DFT results

Within r²SCAN+D3(BJ), As2Se3 (C2/m) is found to have a mean atomic volume of 24.1 Å3/atom. Experimentally, it has a volume of 23.13 Å³/atom (diffraction).